Simulation summary

CaAl2Se2S2 (R-3m) was studied in r2SCAN+rVV10, where its mean atomic volume equals 24.2 Å3/atom.

AgCN (R3m) was studied in r2SCAN+rVV10, where its mean atomic volume equals 16.7 Å3/atom.

Within DFT-r2SCAN, MnPd4Au3 (I4/mmm) is found to have a mean atomic volume of 15.9 Å3/atom.

As measured, Na3PS4 (P-421c) has a volume of 21.44 Å³/atom (300 K, diffraction). α-Na3PS4 was studied in DFT-r2SCAN, where its mean atomic volume equals 21.3 Å3/atom.

Experiment gives BiAsO4 (I41/a) a volume of 12.58 Å³/atom (diffraction). Within r2SCAN+rVV10, BiAsO4 (I41/a) is found to have a mean atomic volume of 12.5 Å3/atom.

Within r2SCAN+rVV10, CdAlSbSe (I212121) is found to have a mean atomic volume of 28.6 Å3/atom.

Within DFT-r2SCAN, BaSrZr2O6 (Cmmm) is found to have a mean atomic volume of 14.5 Å3/atom.

In experiments on KYW2O8 (C2/c), the volume is 13.10 Å³/atom (diffraction). KYW2O8 (C2/m) was studied in DFT-HSE06, where its mean atomic volume equals 13.3 Å3/atom.

MgBePb2As4 (I-4) was studied in r2SCAN+rVV10, where its mean atomic volume equals 25.8 Å3/atom.

In experiments on Cu3V2O8 (P-1), the volume is 11.98 Å³/atom (diffraction). Cu3V2O8 (P-1) was studied in r2SCAN+U, where its mean atomic volume equals 10.6 Å3/atom.

Within DFT-HSE06, AgCu2PSe4 (I-42m) is found to have a mean atomic volume of 22.1 Å3/atom.

Ag3SnTe3 (P21/c) was studied in r2SCAN+rVV10, where its mean atomic volume equals 30.2 Å3/atom.

LaMn2Ge2 (I4/mmm) was studied in DFT-r2SCAN, where its mean atomic volume equals 19.7 Å3/atom.

In the lab, Bi4Te3 (R-3m) shows a volume of 34.22 Å³/atom (diffraction). Within r2SCAN+rVV10, pilsenite (Bi4Te3) (R-3m) is found to have a mean atomic volume of 34.6 Å3/atom.

As measured, Zn3TeO6 (C2/c) has a volume of 11.32 Å³/atom (293 K, diffraction). Within DFT-r2SCAN, Zn3TeO6 (C2/c) is found to have a mean atomic volume of 11.3 Å3/atom.

ordered AgGa0.5Al0.5Se2 (I-4) was studied in DFT-HSE06, where its mean atomic volume equals 24.9 Å3/atom.

Within DFT-HSE06, In4Sb2S9 (P-3c1) is found to have a mean atomic volume of 23.3 Å3/atom.

Within DFT-r2SCAN, Nd2S3 (Pnma) is found to have a mean atomic volume of 23.9 Å3/atom.

Rh2TaGa (I4/mmm) was studied in DFT-r2SCAN, where its mean atomic volume equals 14.7 Å3/atom.

ZnGaSbTe (R3m) was studied in HSE06+D3, where its mean atomic volume equals 27.6 Å3/atom.

PbNi2V2O8 (I41cd) was studied in r2SCANh, where its mean atomic volume equals 12.0 Å3/atom.

ScTi2N2 (C2/m) was studied in DFT-r2SCAN, where its mean atomic volume equals 12.1 Å3/atom.

Within DFT-r2SCAN, Hf6O (R-3) is found to have a mean atomic volume of 19.4 Å3/atom.

Cu2HgSiTe2S2 (C2) was studied in DFT-HSE06, where its mean atomic volume equals 23.6 Å3/atom.